DFT results

With PET-OMAD-S+D3(BJ) (machine-learned potential), we obtain for Li2SnI4 (space group P1) (P1 order with 38% unlike pairs) a volume of 30 Å³/atom. Calculations on Co7Mn (space group No. 225) ((110) plane strained biaxially by -0.5%) with GGA-PBEsol yield a volume of 10 Å³/atom. Calculations on Y6Si2PTe3 (space group No. 12) with PET-OMat-S (machine-learned potential) yield a volume of 27 Å³/atom. With MACE-MPA-0 (machine-learned potential), we obtain for Sc2Mg2O5 (space group No. 194) a volume of 13 Å³/atom. Calculations on Al4Ga2P5As (space group No. 8) with r²SCAN yield a volume of 21 Å³/atom. Calculations on Nb3CrAl2B2 (space group P3m1) with LDA yield a volume of 14 Å³/atom. With r²SCAN, we obtain for Hg3Zn2Te5 (space group Cm) a volume of 33 Å³/atom. Calculations on ZnFe2Si (space group No. 123) ([001] axis strained uniaxially by +3%) with TM yield a volume of 11 Å³/atom. Calculations on ordered Ta0.5Nb0.5Mo4 (space group No. 83) with CHGNet 0.3.0 (machine-learned potential) yield a volume of 16 Å³/atom. Calculations on ZnBa3P2O (space group No. 123) (at 3 GPa) with MACE-MPA-0 (machine-learned potential) yield a volume of 29 Å³/atom. With vdW-DF3-opt2, we obtain for Al2ScP6 (space group No. 191) a volume of 18 Å³/atom. Calculations on C8O4Se2 (space group No. 58) with HSE06+D3 (remark: doubtful: it relaxed to a cell whose proportions differ from the given one's by over 8%) yield a volume of 16 Å³/atom. As measured, it has a volume of 15.39 Å³/atom (diffraction). Calculations on orthorhombic Al6Mn ([001] axis strained uniaxially by -2.25%) with r²SCAN yield a volume of 15 Å³/atom. With vdW-DF-C09, we obtain for Nb5S2 (space group No. 139) a volume of 17 Å³/atom. With HSE06+D3(BJ), we obtain for 2H-TaS2 a volume of 18 Å³/atom. As measured, TaS2 (P63/mmc) has a volume of 19.18 Å³/atom (diffraction). With GGA-PBEsol, we obtain for CoCu2S3 (space group No. 59) a volume of 17 Å³/atom.